formula, symmetry, system, functional, remark, volume [Å³/atom], expt.
ZnIn₂SnO₆, R3, -, PBEsol, -, 12.1, -
La4O, Pm-3m, -1.6% biaxial strain in the (110) plane, PET-OMat-S (machine-learned potential), -, 27.5, -
KCN, Cc, -, HSE06, doubtful: the cell isn't fully relaxed, 23.3, -
AgNCO, P2₁/m, uniaxially strained by -4.5% along [100], rVV10, -, 14.7, unstrained AgNCO (P21/m): volume 14.89 Å³/atom (diffraction)
Mg₂Pb₄S₅Se, Pmm2, -, Hartree-Fock, -, 28.7, -
AgSn₂Te₃, Immm, uniaxially strained by +1% along [010], PBEsol, -, 28.2, -
LiHfIrSn, F4̄3m, -, MS2, -, 16.3, -
YC₂, P6/mmm, -, PBEsol, -, 9.6, YC2 (I4/mmm): volume 13.95 Å³/atom (diffraction)
SiGe3O8, P-4, -2.4% biaxial strain in the (001) plane, MACE-MPA-0 (machine-learned potential), -, 16.2, -
CoPtSi₄, P4/mmm, external pressure of 3 GPa, BEEF-vdW, -, 14.2, -
AcRhH₆, R3̄m, -, PET-OMat-S+D3(BJ) (machine-learned potential), -, 9.3, -
BaPdLiGa, R3m, -, MS1, -, 24.4, -
In₆As₂Se₃S, C2, -, PET-MAD-S 1.6 (machine-learned potential), -, 23.9, -
Hf₂ZrVZn₂Ga₂, C222, -, PBEsol, -, 16.5, -
Hg₃Zn₂S₅, Imm2, -, PBEsol, -, 22.7, -
ZrTi2SnS8, P2/m, -0.75% biaxial strain in the (001) plane, GFN1-xTB (tight binding), doubtful: it relaxed to a cell whose proportions differ from the given one's by over 8%, 17.8, -
PbMg₂HgTe₄, P2/m, -, r²SCAN, -, 29.4, -
scheelite-type BaWO4, I41/a, -, r²SCAN, -, 16.8, -
LiO, P6̄2m, -, AM05, -, 8.4, LiO (P63/mmc): volume 8.37 Å³/atom (diffraction)
Hf₃Ru₂Cu, P4/mmm, -, r²SCAN, -, 16.8, -
YAl₃C₃, P6₃/mmc, -, PET-MAD-S 1.6 (machine-learned potential), -, 12.6, -
Tl₃BiTe₄, I4/mmm, -, PBEsol+D3(BJ), -, 30.3, -
YAlN₂, C2/m, -, PET-OMAD-S (machine-learned potential), -, 13.7, -
LaPtGeN, P4/nmm, -, PET-OMat-S (machine-learned potential), -, 17.8, -